DFT results

Compound & Space group & Case & Functional & Remark & Result & expt. \\
\hline
calcite-type VBO3 & R-3c & - & LAK & - & theoretical minimum direct energy gap 0.72 eV & - \\
K$_2$Si$_2$O$_5$ & Cc, No. 9 & - & revPBE & it relaxed far from the starting structure & volume per atom 16.8 A^3/atom & volume 15.15 Å³/atom (150 K, diffraction) \\
CaI$_2$ & P-3m1, No. 164 & - & OFR2 & - & theoretical band gap 3.75 eV & band gap 6.0 eV \\
WCl$_4$ & C2/m, No. 12 & - & revPBE & - & formation enthalpy -0.81 eV/atom & formation enthalpy -0.919 eV/atom (298 K) \\
Hf$_2$Au & I4/mmm, No. 139 & - & r2SCAN & - & a 3.227 Å; unit cell dimension c 11.674 Å & a = 3.231, c = 11.606 Å (C11b) \\
eskolaite (Cr$_2$O$_3$) & - & - & revPBE+D3 & - & volume per atom 9.6 A^3/atom & volume 9.66 Å³/atom (diffraction) \\
antifluorite Li$_2$Te & - & - & B3LYP & - & formation enthalpy -1.28 eV/atom & formation enthalpy -85 kcal/mol (298 K) \\
PdPb2 & I4/mcm & - & rVV10 & - & volume per atom 25.0 A^3/atom & volume 22.95 Å³/atom (diffraction) \\
NH$_4$Cl & P-43m, No. 215 & - & revTPSS & - & C$_{33}$ 43.6 GPa; C$_{44}$ 11.7 GPa; C$_{66}$ 11.7 GPa & - \\
TmAu$_3$ & Pmmn, No. 59 & - & MS2 & - & formation enthalpy -0.72 eV/atom & - \\
TmPO4 & I41/amd & - & PBE0 & - & top Γ-point phonon frequency ν$_{max}$ with the long-range dipole-dipole (LO-TO) correction 1211 cm-1 & - \\
B2 CsBr & - & - & r2SCAN+rVV10 & - & top Γ-point phonon frequency ν$_{max}$ with the long-range dipole-dipole (LO-TO) correction 115 cm-1; zone-center LO phonon frequency 115 cm-1 & zone-centre LO phonon 113 cm⁻¹ (CsCl type) \\
PbCl2-type ThS2 & Pnma & - & RPBE & - & formation enthalpy -1.90 eV/atom & formation enthalpy -626.3 kJ/mol (298 K) \\
AlVTe$_2$O$_8$ & P2$_1$/c, No. 14 & - & BEEF-vdW & - & volume per atom 14.2 A^3/atom & volume 13.05 Å³/atom (298 K, diffraction) \\
Rb$_2$TeI$_6$ & Fm-3m, No. 225 & - & BLYP & - & formation enthalpy -0.77 eV/atom & - \\
rock-salt ZrN & Fm-3m & - & BEEF-vdW & - & G$_{iso}$ 144 GPa; polycrystalline Young's modulus E 362 GPa; polycrystalline Poisson's ratio ν 0.254; C$_{11}$ 520 GPa; C$_{12}$ 108 GPa; C$_{13}$ 108 GPa & shear modulus 153 GPa (rock salt, average shear modulus), Young's modulus 510 GPa (fcc), Poisson's ratio 0.25, C11 471 GPa (295 K, neutron scattering), C12 88 GPa (295 K, neutron scattering) \\
Cs2AgBiCl6 double perovskite & Fm-3m & - & PBEsol & - & a 10.678 Å & a = 10.793 Å (cubic double perovskite, single crystal, 298 K, single-crystal X-ray diffraction) \\
hauerite (MnS2) & Pa-3 & - & r2SCAN+D4 & - & a 6.024 Å & a = 6.108 Å (pyrite, 343 K) \\
2-MnP$_4$ & - & r²SCAN-relaxed geometry & B3LYP & - & theoretical band gap 1.93 eV & MnP4 (monoclinic 8-layer (8L), C2/c): band gap 0.28 eV (single crystal, thermal gap, twice the resistivity activation energy, resistivity vs temperature) \\
scheelite-type PbWO$_4$ & - & - & r2SCAN & - & volume per atom 15.1 A^3/atom & volume 14.99 Å³/atom (290 K, diffraction) \\
antifluorite Mg$_2$Ge & Fm-3m, No. 225 & - & optB88-vdW & - & volume per atom 21.7 A^3/atom & - \\
perite (PbBiO$_2$Cl) & - & - & PBE+D3 & - & formation enthalpy -1.36 eV/atom & - \\
Ruddlesden-Popper Ba$_2$ZrS$_4$ & - & - & BLYP & - & volume per atom 29.6 A^3/atom & - \\
orpiment (As$_2$S$_3$) & P2$_1$/c, No. 14 & - & HSE06 & - & formation enthalpy -0.15 eV/atom & formation enthalpy -96.2 kJ/mol (orpiment, 298.15 K) \\